YBr₄O(ClO₂) (P-1, No. 2) by r2SCAN+rVV10 => mean atomic volume 22.9 Å³ per atom
SrHF (P4/nmm, No. 129) by optB86b-vdW => mean atomic volume 16.4 Å³ per atom
NdNiSb (P63/mmc) by r2SCAN+rVV10 => mean atomic volume 22.4 Å³ per atom
MgPo (F-43m) by r2SCAN+rVV10 => mean atomic volume 36.4 Å³ per atom
Ac₂CoAlO₆ (Fm-3m, No. 225) by r2SCAN+U => mean atomic volume 11.5 Å³ per atom
NaNb₄O₆ (P4/mmm, No. 123) by DFT-r2SCAN => mean atomic volume 12.7 Å³ per atom
Cs2CaBr4 (I4/mmm) by r2SCAN+rVV10 => mean atomic volume 40.3 Å³ per atom
BaCd₂ (Imma, No. 74) by r2SCAN+rVV10 => mean atomic volume 31.0 Å³ per atom
RaPb₂F₆ (I4/mmm, No. 139) by r2SCAN+rVV10 => mean atomic volume 18.4 Å³ per atom
Hf₂FeH₂ (I4/mmm, No. 139) by DFT-r2SCAN => mean atomic volume 11.7 Å³ per atom
TiTa₂ (I4/mmm, No. 139) by DFT-r2SCAN => mean atomic volume 17.7 Å³ per atom
LiHS (P4/nmm, No. 129) by DFT-r2SCAN => mean atomic volume 17.1 Å³ per atom [expt.: LiHS (Ama2): volume = 15.90 Å³/atom (diffraction)]